We ran DFT (PBEsol) on beta′-TiCu4 and found that its cell volume per atom is 12 A^3/atom.

We ran HSE06 hybrid DFT on CdZnSe2 (R3m) (-2% biaxial strain in the (0001) plane) and found that its computed band-gap energy is 1.7 eV. Experiment gives unstrained CdZnSe2 (alloy, F-43m) a band gap of 2.1 eV (experimental value quoted from Adachi's 2009 compilation).